DFT results

crystal	space group	system	functional	remark	result	observed
InGaAlSb3	Cm	-	r2SCAN	without LO-TO splitting	highest-frequency Γ mode without LO–TO splitting 309 cm⁻¹	-
zinc-blende HgSe	-	+1.5% biaxial strain in the (001) plane	PBEsol	without LO-TO splitting	highest-frequency Γ mode without LO–TO splitting 125 cm⁻¹	unstrained HgSe (F-43m): highest zone-centre phonon 133 cm⁻¹ (90 K, Raman scattering)
GeSiO4	Cc	-0.8% biaxial strain in the (001) plane	PBE	-	strain energy 0.588 meV/atom; average of the two in-plane principal stresses (tension taken as positive) -0.568 GPa	-
cubic MoC	Fm-3m	-	AM05	-	volume per atom 10.2 Å³/atom	-
Sn3Si3C4Ge2	Cm	+2% biaxial strain in the (001) plane	PET-OMAD-S (machine-learned potential)	-	volume per atom 16.5 Å³/atom	-
LiAg2	P-62m	-1.2% uniaxial strain along [1-100]	MACE-MPA-0 (machine-learned potential)	-	strain energy 0.459 meV/atom; σ_uniaxial (tensile > 0) -0.720 GPa	-
perovskite TiFeO3	-	-	PBE	-	magnetization M 0.80 μB per atom	-
Ga5P2As2Sb	R3m	-2.4% biaxial strain in the (10-10) plane, other dimensions held	PBE	-	avg. NN distance rNN 2.405 Å; distance from antimony to the closest atom in its first coordination shell 2.546 Å; longest Sb–X distance (X = first-shell neighbor) 2.626 Å	-
Zr4SSe6Te	P3m1	+1% biaxial strain in the (0001) plane	LDA	-	DOS near EF (about ±0.4 eV) 0.171 states/eV per atom	-
RbMnBi	P4/nmm	-	LDA	-	magnetization M 0.00 μB per atom	-
NbSe2	-	sheet, on the lattice of MoSe2	SevenNet-l3i5 (machine-learned potential)	without LO-TO splitting	highest-frequency Γ mode without LO–TO splitting 291 cm⁻¹	-
AuPd2NiSi4	Pm	-	r2SCAN	doubtful: it includes the strain energy of another functional's geometry	E_form -0.29 eV atom⁻¹	-
SiSSe	P1	-	HSE06@PBE	-	computed band gap 3.50 eV	-
VPt2Se4Te2	C2/m	+1.6% uniaxial strain along [010]	vdW-DF	-	magnetization M 0.19 μB per atom	-
Fe13Sn3	Pm-3m	at 2.5 GPa	MACE-MPA-0 (machine-learned potential)	-	volume per atom 13.1 Å³/atom	-
14H-SiC	P3m1	-1.2% biaxial strain in the (0001) plane	MEAM (force field)	-	volume per atom 10.2 Å³/atom	unstrained SiC (P3m1): volume 10.35 Å³/atom (diffraction)
InSb3STe2Se3	Cm	-	MACE-MPA-0 (machine-learned potential)	doubtful: it includes the strain energy of another functional's geometry	E_form -0.18 eV atom⁻¹	-
Hf3TiCN3	P4mm	+2% biaxial strain in the (110) plane	r2SCAN	doubtful	strain energy 15.84 meV/atom	-
Bi2InGaO6	P-6m2	-	RPBE	doubtful: it includes the strain energy of another functional's geometry	E_form -1.21 eV atom⁻¹	-
In3Ga2P2As3	R3m	-0.5% biaxial strain in the (0001) plane	WC	-	volume per atom 25.3 Å³/atom	-
InGaO3	P63/mmc	-	WC	-	volume per atom 11.7 Å³/atom	volume 11.42 Å³/atom (diffraction)
vacancy-ordered double perovskite Cs2SnCl6	Fm-3m	-1.2% biaxial strain in the (001) plane	r2SCAN	-	calculated density 3.489 g cm⁻³; avg. NN distance rNN 2.723 Å; distance from cesium to the closest atom in its first coordination shell 3.667 Å; longest Cs–X distance (X = first-shell neighbor) 3.707 Å; (001) out-of-plane strain 1.129 %	-
ScSbSe2Te	R3m	-	PET-OMat-S+D3(BJ) (machine-learned potential)	-	lowest optical phonon frequency at Γ (imaginary shown as negative) 48.54 cm⁻¹	-
CaSn2ZnO4	P4mm	-	r2SCAN+rVV10	-	electron effective mass m* 0.70 m0	-